When WGeSi [I4mm] is calculated with DFT (PBE), the average volume per atom is 14.6 Å³/atom.

We ran MACE-MPA-0 (machine-learned potential) on monoclinic CdPbS2O6 [Pm, monoclinic] and found that its average volume per atom is 14.8 Å³/atom.

Measurements on TiN (Fm-3m) find a volume of 9.49 Å³/atom (diffraction). When rocksalt TiN is calculated with DFT (PBE), the average volume per atom is 9.6 Å³/atom.

When tetragonal ZrHfC2 [P4/mmm, tetragonal] is calculated with PET-OMAD-S (machine-learned potential), the average volume per atom is 12.5 Å³/atom.

We ran PBE+D3(BJ) on monoclinic BiSbSeTe2 [C2/m, monoclinic] and found that its average volume per atom is 30.6 Å³/atom.

We ran DFT (PBEsol) on monoclinic BiSbTe4 [C2/m, monoclinic] and found that its average volume per atom is 31.4 Å³/atom.

We ran DFT (PBEsol) on monoclinic SnZnO3 [C2/m, monoclinic] and found that its average volume per atom is 13.5 Å³/atom.

Experiment gives Y2Si2O7 (C2/m) a volume of 12.91 Å³/atom (100 K, diffraction). When β-Y2Si2O7 [C2/m] is calculated with PET-OMat-S (machine-learned potential), the average volume per atom is 13.3 Å³/atom.

When trigonal SnSi3 [P3m1, trigonal] is calculated with LAK, the average volume per atom is 24.2 Å³/atom.

We ran DFT (PBEsol) on β-Sn3N4 [P63/m, hexagonal] and found that its average volume per atom is 16.6 Å³/atom.

When orthorhombic TiPN3 [Amm2, orthorhombic] is calculated with PET-OMat-S (machine-learned potential), the average volume per atom is 13.0 Å³/atom.

When triclinic AlGaIn2Sb4 [P1, triclinic] is calculated with MACE-MPA-0 (machine-learned potential), the average volume per atom is 32.9 Å³/atom.

Experimentally, GaP (F-43m) has a volume of 20.24 Å³/atom (diffraction). We ran DFT-LDA on zincblende GaP and found that its average volume per atom is 20.1 Å³/atom.

Experimentally, YB2 (P6/mmm) has a volume of 11.98 Å³/atom (diffraction). We ran DFT (PBEsol) on AlB2-type YB2 and found that its average volume per atom is 11.8 Å³/atom.

We ran GFN1-xTB (tight binding) on monoclinic SnGe2CSi8 [Cm, monoclinic] and found that its average volume per atom is 20.7 Å³/atom.

We ran r2SCAN meta-GGA on PtNiSi2 [Pmc21] and found that its average volume per atom is 13.5 Å³/atom.

We ran DFT (PBE) on kesterite ZnAg2SiSe4 and found that its average volume per atom is 24.9 Å³/atom.

We ran GFN1-xTB (tight binding) on In4AlGaN6 [Cm] and found that its average volume per atom is 15.6 Å³/atom.

When GaAs (F-43m) is measured, the volume is 22.59 Å³/atom (diffraction). We ran DFT (PBE) on wurtzite GaAs and found that its average volume per atom is 23.7 Å³/atom.

We ran DFT (PBE) on tetragonal TmNaO2 [I41/amd, tetragonal] and found that its average volume per atom is 13.5 Å³/atom.

In experiments on NaCl (Fm-3m), the volume is 22.42 Å³/atom (295 K, diffraction). When rhombohedral NaCl [R-3m, rhombohedral] is calculated with DFT (PBEsol), the average volume per atom is 21.9 Å³/atom.

When monoclinic Sn2ZrS6 [C2/m, monoclinic] is calculated with r2SCAN+D3(BJ), the average volume per atom is 23.0 Å³/atom.

Experimentally, SnNiCu2 (Fm-3m) has a volume of 13.26 Å³/atom (diffraction). We ran DFT (PBE) on orthorhombic SnNiCu2 [Cmcm, orthorhombic] and found that its average volume per atom is 14.0 Å³/atom.

We ran DFT (PBEsol) on tetragonal Al4GaAs5 [I-4, tetragonal] and found that its average volume per atom is 23.0 Å³/atom.